According to DFT (PBE), ZrTi5N6 (space group C2/m) has a V/N of 10.1 Å³/atom.
As measured, Cs2SnCl6 (Fm-3m) has a volume of 30.77 Å³/atom (diffraction). According to PET-OMat-S (machine-learned potential), vacancy-ordered double perovskite cesium tin(IV) chloride (space group #225) has a V/N of 34.6 Å³/atom.